Simulation summary

## magnesium tungstate (MgWO4) (#13)
r²SCAN shifted to the HSE06 gap results
n(589 nm) at 6° from c: 2.05
refractive index n_b at 589 nm: 2.08
n (λ = 589 nm, E nearly ⊥ bc): 2.13
experiment: refractive index 2.0478 (at 633 nm, middle principal value, prism coupler)